Hg3ZnSeTe3 (Cm)
functional: DFT-PBEsol
maximum zone-centre vibrational frequency of the computational cell: 187.4 cm⁻¹

Lu2MoO6 (No. 121)
functional: DFT-r2SCAN
effective mass of electrons: 2.64 m_0

A15 Ti3Ir, (001) in-plane biaxial strain of +1.2%
functional: DFT-r2SCAN
lowest zone-center optical phonon frequency (negative if imaginary): 96.41 cm⁻¹

Zn2SiO4 (Fd-3m)
functional: HSEsol+SOC
mean atomic volume: 9 Å³/atom
experiment: Zn2SiO4 (R-3): volume 12.52 Å³/atom (diffraction)

CaCdZnS3 (Cm)
functional: DFT (LDA)
calculated electronic band gap: 1.9 eV

AlTaGe (No. 129), at the lattice parameters of MgTaGe
functional: DFT-PBEsol
calculated electronic band gap: 0.0 eV

MnPd3 (No. 221), at the lattice parameters of MnNi3
functional: DFT-r2SCAN
net spin moment: 1.1 μB per atom

Li2SiF6 (No. 162)
functional: DFT-HSE06
effective mass of electrons: 0.68 m_0